{"compound": "tetragonal As1 Ca2 Na1 O1", "space_group": "P4/mmm, #123", "method": "hybrid DFT (HSE06)", "theoretical lowest direct bandgap [eV]": 1.697}
{"compound": "tetragonal ordered Sc0.2Al0.8N", "space_group": "I-4m2, #119", "system": "-1.5% uniaxial strain along [100]", "method": "hybrid DFT (HSE06)", "theoretical lowest direct bandgap [eV]": 3.760, "measured": "Sc0.2Al0.8N (alloy, P63mc): band gap 5.0 eV (film, absorption edge from spectroscopic ellipsometry)"}
{"compound": "trigonal ordered In0.5Ga0.25Al0.25P", "space_group": "P3m1, #156", "method": "SCAN", "theoretical lowest direct bandgap [eV]": 1.085}
{"compound": "tetragonal Cd1 N2 Sn1", "space_group": "I-42d, #122", "system": "on the lattice of CdGeN2", "method": "hybrid DFT (HSE06)", "theoretical lowest direct bandgap [eV]": 1.020}
{"compound": "monoclinic La1 O10 Pd4 Y3", "space_group": "Pm, #6", "system": "+2.4% biaxial strain in the (001) plane", "method": "DFT (r2SCAN)", "theoretical lowest direct bandgap [eV]": 1.375}
{"compound": "zinc-blende BP", "space_group": "F-43m", "method": "DFT-PBEsol", "theoretical lowest direct bandgap [eV]": 3.369, "measured": "BP (F-43m): smallest direct gap 4.25 eV (film, photo- and electroreflectance)"}
{"compound": "cubic O2 Po1", "space_group": "Fm-3m, #225", "system": "+2% biaxial strain in the (001) plane", "method": "hybrid DFT (HSE06)", "theoretical lowest direct bandgap [eV]": 3.712, "strain energy E_s [meV/atom]": 13.58, "average in-plane stress (tensile positive) [GPa]": 7.965}
{"compound": "rhombohedral Al1 Au1 S2", "space_group": "R-3m, #166", "system": "+2% biaxial strain in the (0001) plane, other dimensions held", "method": "hybrid DFT (HSE06)", "theoretical lowest direct bandgap [eV]": 3.119}
{"compound": "rhombohedral Au1 Cl1 O2 Sr2", "space_group": "R-3m, #166", "system": "on the lattice of Sr2AuO2Br", "method": "vdW-DF2", "theoretical lowest direct bandgap [eV]": 2.849}
{"compound": "tetragonal ordered Mg0.2Cd0.4Hg0.4Se", "space_group": "I-4m2, #119", "system": "-3.6% uniaxial strain along [110], other dimensions held", "method": "hybrid DFT (HSE06)", "theoretical lowest direct bandgap [eV]": 0.941, "strain energy E_s [meV/atom]": 7.510, "uniaxial stress σ (positive in tension) [GPa]": -2.361}
{"compound": "CsBa2TaO5", "space_group": "Immm", "method": "hybrid DFT (HSE06)", "theoretical lowest direct bandgap [eV]": 4.762}
{"compound": "monoclinic O6 Sr5 Zn1", "space_group": "C2/m, #12", "method": "PBEsol+D3", "theoretical lowest direct bandgap [eV]": 2.602}
{"compound": "In2GaAlSb3As", "space_group": "P1", "method": "hybrid DFT (HSE06)", "theoretical lowest direct bandgap [eV]": 0.807}
{"compound": "rhombohedral ordered Al0.5Ga0.5N", "space_group": "R-3m, #166", "method": "AM05", "theoretical lowest direct bandgap [eV]": 2.825}
{"compound": "RbLiWO4", "space_group": "I-4", "system": "on the lattice of CsLiWO4", "method": "B3PW91", "theoretical lowest direct bandgap [eV]": 6.554}
{"compound": "Ba2CaF6", "space_group": "Immm", "system": "on the lattice of Ba2PbF6", "method": "PBE0", "theoretical lowest direct bandgap [eV]": 9.161}
{"compound": "Cs2KRbAu4Se4", "space_group": "Imm2", "method": "hybrid DFT (HSE06)", "theoretical lowest direct bandgap [eV]": 2.887}
{"compound": "Ruddlesden–Popper Sr3Ti2O7", "system": "+1.5% shear strain between [100] and [001]", "method": "DFT-PBEsol", "theoretical lowest direct bandgap [eV]": 2.158}
{"compound": "B1 BeS", "method": "hybrid DFT (HSE06)", "theoretical lowest direct bandgap [eV]": 5.224}
{"compound": "orthorhombic ordered Sc0.75Ga0.25N", "space_group": "Cmmm, #65", "system": "-1% biaxial strain in the (010) plane", "method": "DFT-PBEsol", "theoretical lowest direct bandgap [eV]": 0.394}
{"compound": "MgMoN2", "space_group": "P63/mmc", "system": "+3% biaxial strain in the (0001) plane", "method": "HSE12", "theoretical lowest direct bandgap [eV]": 2.357}
{"compound": "AuBS2", "space_group": "P21", "method": "hybrid DFT (HSE06)", "theoretical lowest direct bandgap [eV]": 1.592}
{"compound": "tetragonal As1 B2 P1", "space_group": "I-42d, #122", "method": "HISS", "theoretical lowest direct bandgap [eV]": 2.431}
{"compound": "rhombohedral ordered Cd0.8Hg0.2S0.2Se0.8", "space_group": "R3m, #160", "system": "-0.8% biaxial strain in the (0001) plane", "method": "DD-r2SCANH", "theoretical lowest direct bandgap [eV]": 1.157}